Computed values

- ferric chloride, ultrathin sheet: HSE03 (remark: not the ground state) electron affinity (EA) 6.00 eV
- CoNiSi4 (space group C2/m, no. 12), neutral Si_Co center, 36-atom host supercell, chemical potentials taken from the elemental phases: r2SCAN (remark: doubtful: it includes the strain energy of another functional's geometry) energy of formation 3.38 eV
- CdCl2-type CoCl2 (space group R-3m), sheet, 3 layers: LDA+U electron affinity (EA) 5.36 eV
- CdZn2S3 (100) surface (space group I-4m2, no. 119), 7.9 Å slab: PBEsol+D3(BJ) electron affinity (EA) 4.11 eV
- rock-salt sodium bromide (110) surface, 12.6 Å slab: AM05 electron affinity (EA) 1.87 eV [experimental value: NaBr (Fm-3m): electron affinity 0.4 eV (experimental parameter quoted from the review by Poole et al.)]
- CoNiSi2 (010) surface (space group Pmc21, no. 26), 17.3 Å slab: PBEsol density of states within about 0.2 eV of the Fermi energy 0.423 states/eV per atom
- NaCl-type scandium antimonide: PBEsol (remark: doubtful: it includes the strain energy of another functional's geometry) formation energy per atom -0.99 eV atom⁻¹ [experimental value: formation enthalpy -224 kJ/mol (298 K, direct synthesis calorimetry)]
- ScTi2N3 (space group Immm, no. 71): PBE mean bond length at the Sc site for 6-fold coordination 2.192 Å
- manganite (HMnO2), neutral V_H center, 32-atom host supercell, chemical potentials taken from the elemental phases: r2SCAN energy of formation 1.53 eV
- zirconium titanate (space group I-4m2, no. 119): r2SCAN (remark: doubtful: it includes the strain energy of another functional's geometry) formation energy per atom -3.48 eV atom⁻¹ [experimental value: ZrTiO4 (alloy, Pbcn): formation enthalpy -2024 kJ/mol (298.15 K, oxide-melt solution calorimetry)]
- L11 CuNi (11-20) surface, 6.2 Å slab: PBE workfunction 4.49 eV
- chalcopyrite InGaP2 (110) surface, 6.0 Å slab: PBEsol average nearest-neighbor distance 2.379 Å, vertical distance between the film's topmost and bottommost nuclei 4.628 Å, minimum interatomic distance 2.309 Å
- manganese phosphide, slab cut parallel to the (100) plane, ≈8 Å thick, P → Te substitution at the outermost P sites: PBE workfunction 4.45 eV
- orthorhombic platinum silicide: LDA density of states within about 0.4 eV of the Fermi energy 0.235 states/eV per atom
- bismuth oxyselenide (100) surface (space group I4/mmm, no. 139), 3.9 Å slab: PBE+D3(BJ) ionization energy 4.95 eV [experimental value: Bi2O2Se (I4/mmm): ionisation energy 5.1 eV (n-type, valence band level)]
- HfReS2Se2 (space group P-6m2, no. 187), neutral V_Se center, 24-atom host supercell, chemical potentials taken from the elemental phases: LDA (remark: doubtful: it includes the strain energy of another functional's geometry) energy of formation 2.67 eV
- WTiTe2Se2, ultrathin sheet: PBEsol density of states within about 0.4 eV of the Fermi energy 0.599 states/eV per atom, ΔE_mix vs. isostructural 2D WTiTe4 and 2D WTiSe4 -13.30 meV/atom
- Mg6SbAs3 (space group Cm, no. 8), neutral V_Mg center (site 1 of 6), 30-atom host supercell, chemical potentials taken from the elemental phases: MACE-MPA-0 (machine-learned potential) energy of formation 1.51 eV
- Ni3Fe, slab cut parallel to the (111) plane, ≈10 Å thick, Ni → Co substitution at the outermost Ni sites: PBE average nearest-neighbor distance 2.472 Å, distance between the outermost atomic planes 8.145 Å, substituent–host nearest-neighbor distance in the film 2.449 Å
- Ag2Cu2Al (110) surface (space group I4mm, no. 107), 8.4 Å slab: r2SCAN workfunction 4.58 eV
- rutile-type ZrO2 (space group P42/mnm): HSE06@PBE calculated largest gap near EF 5.506 eV, calculated gap between the highest occupied and lowest unoccupied levels 5.506 eV [experimental value: ZrO2 (phase not stated): band gap 5.8 eV (gate oxide)]
- Pb2Cd3HgSe2Te4 (space group Cm, no. 8): PBEsol average electron effective mass 0.23 m₀
- SiSeS (space group I212121, no. 24): PBE+D3 (remark: doubtful: it includes the strain energy of another functional's geometry) formation energy per atom -0.57 eV atom⁻¹
- ThCr2Si2-type BaRh2As2: PBEsol density of states within about 0.2 eV of the Fermi energy 0.664 states/eV per atom